When ZnAl5Ag12 (space group P-62m, #189) is calculated with r2SCAN, the E_form is -0.06 eV atom⁻¹. When HfTiRhAu3 (space group P4mm) is calculated with SCAN (remark: doubtful: it includes the strain energy of another functional's geometry), the E_form is -0.79 eV atom⁻¹. When ordered PbS0.25Se0.5Te0.25 (space group Cccm, #66) is calculated with r2SCAN (remark: doubtful), the effective mass of electrons is 0.17 m0. We ran TM on HfMn3Ga8 (space group P3m1) (at 1.5 GPa) and found that its magnetic moment per atom is 0.87 μB per atom. We ran PBEsol+SOC on Eu4Sb2O (space group I4/mmm, #139) (+2.4% biaxial strain in the (001) plane) and found that its largest on-site spin moment is 6.601 μ_B and its maximum absolute site-resolved orbital moment m_orb is 0.272 μ_B. We ran PBEsol on Ni4CoRu2 (space group Imm2, #44) and found that its magnetic moment per atom is 0.30 μB per atom. We ran r2SCAN on Pb2Ba7Li2P12O40 (space group P-1, #2) and found that its E_form is -2.74 eV atom⁻¹. We ran r2SCAN on GeSi5 (space group P-3m1, #164) (+2% uniaxial strain along [0001]) and found that its unit-cell edge length a is 3.862 Å, its c lattice constant is 19.33 Å, its density is 2.834 g/cm³, its mean nearest-neighbour distance is 2.377 Å, its d_min(Si–first shell) is 2.369 Å and its longest center-to-vertex distance in the Si coordination polyhedron is 2.427 Å. We ran HSE06+D3 on SiSSe (space group P2_1/c, #14) (-2% uniaxial strain along [001]) and found that its calculated band gap is 3.84 eV. When ZnAu5Ag4 (space group P2/m, #10) (+1% uniaxial strain along [100], other dimensions held) is calculated with HSE03+SOC, the electronic DOS in a window of about ±0.2 eV centered on the Fermi energy is 0.259 states/eV per atom. We ran r2SCAN on Al2Ga4InP7 (space group R3m, #160) and found that its unit-cell edge length a is 3.902 Å, its c lattice constant is 67.09 Å, its density is 3.743 g/cm³ and its mean nearest-neighbour distance is 2.371 Å. We ran PBEsol on NbBiSr2O6 (space group C2/m, #12) and found that its E_form is -2.58 eV atom⁻¹. We ran PET-MAD-S 1.6 (machine-learned potential) on Au2MoNb2 (space group I4/mmm, #139) and found that its B0 is 166 GPa. When C12H16Cl2CuN4O8 (space group P-1, #2) is calculated with rVV10, the V/N is 9.6 Å³ per atom. Experimentally, C12H16Cl2CuN4O8 (P-1) has a volume of 10.03 Å³/atom (296 K, diffraction). When β-NaFeO2-type magnesium silicon nitride (at 6 GPa) is calculated with r2SCAN, the lowest photon energy hν with α ≥ 10 μm⁻¹ is 6.186 eV, the optical reflectivity at a wavelength of 589 nm is 11.59 %, the real refractive index (589 nm) is 2.032, the extinction coefficient κ (λ = 589 nm) is 0.000, the real refractive index (193 nm) is 2.946 and the extinction coefficient κ (λ = 193 nm) is 0.380. We ran r2SCAN on Ge9C (space group I-4, #82) and found that its E_form is 0.17 eV atom⁻¹. When Ir2VTa3 (space group Fmm2, #42) is calculated with HSE06, the V/N is 16.6 Å³ per atom. When NiPt7 (space group Fm-3m, #225) (-3% uniaxial strain along [111]) is calculated with PBEsol, the calculated band gap is 0.00 eV. We ran r2SCAN0 on arsenic monosulfide (space group C2/c, #15) and found that its calculated Eg (direct) is 3.120 eV. When ScYLa2O6 (space group P2_1/c, #14) (+1.6% biaxial strain in the (001) plane, other dimensions held) is calculated with r2SCAN, the calculated Eg (direct) is 4.660 eV. We ran r2SCAN+D3(BJ) on TiZnGa (space group P63/mmc) and found that its V/N is 14.8 Å³ per atom. When Ba2Pd2SeS3 (space group P-1) is calculated with PBEsol, the V/N is 25.5 Å³ per atom. When Ni9Nb4Ti2 (space group C2/m, #12) is calculated with r2SCAN, the V/N is 13.1 Å³ per atom. When zirconium nickel tin half-Heusler is calculated with r2SCAN, the VRH Poisson's ratio is 0.246, the polycrystalline longitudinal elastic wave velocity vl is 5.538 km/s, the polycrystalline shear wave velocity is 3.216 km/s and the elastic Debye temperature θD is 397.7 K. Experimentally, ZrNiSn (F-43m) has a Poisson's ratio of 0.249 (half-Heusler, polycrystal, hot-pressed) and a Debye temperature of 398 K (from elastic constants, speeds of sound). We ran r2SCAN on RuScNaH6 (space group F-43m, #216) (on the lattice of NaLaRuH6) and found that its effective mass of electrons is 1.24 m0. We ran r2SCAN on HfTiRh6 (space group P4/mmm) (+1.2% biaxial strain in the (001) plane) and found that its V/N is 14.7 Å³ per atom. When Pb2AlNbO6 (space group Fm-3m) (+2.4% uniaxial strain along [110]) is calculated with PBEsol, the V/N is 12.1 Å³ per atom. When Rh3Mn2Sb (space group P-3m1, #164) (+3% biaxial strain in the (0001) plane) is calculated with PBEsol, the calculated band gap is 0.00 eV. When AlAg3S4 (space group Pmm2, #25) is calculated with PBEsol+D3 (remark: doubtful: it includes the strain energy of another functional's geometry), the ΔE relative to the I-42m configuration is 15.41 meV/atom. We ran PBEsol on NiCo4 (space group Immm, #71) (+2% biaxial strain in the (100) plane) and found that its electronic DOS in a window of about ±0.2 eV centered on the Fermi energy is 1.126 states/eV per atom, its DOS spin polarization near EF is -73.23 %, its largest on-site spin moment is 1.658 μ_B and its average in-plane stress (σxx + σyy)/2 (tensile > 0) is 8.671 GPa. When MgHg2SSe2 (space group Cmc21) is calculated with PET-MAD-S 1.6 (machine-learned potential) (remark: without LO-TO splitting), the highest optical phonon frequency at Γ is 345 1/cm. When RbAlI4O12 (space group C2) is calculated with MACE-MPA-0 (machine-learned potential), the E_form is -1.04 eV atom⁻¹.